Simulation summary

With PBEsol, we obtain for BaZnSbF [P4/nmm] a ΔE<sub>f</sub> of -1.80 eV/atom.
With PBEsol, we obtain for cubic perovskite potassium zinc fluoride a polycrystalline shear modulus in the Voigt-Reuss-Hill approximation of 36.62 GPa, a VRH Young's modulus of 95.38 GPa, a stiffness matrix element C11 of 138.0 GPa, a stiffness matrix element C12 of 51.63 GPa and a stiffness matrix element C44 of 32.79 GPa. As measured, KZnF3 (Pm-3m) has a shear modulus of 39.2 GPa (Voigt average of measured elastic constants), a C11 of 134.5 GPa, a C12 of 52.7 GPa and a C44 of 38.1 GPa.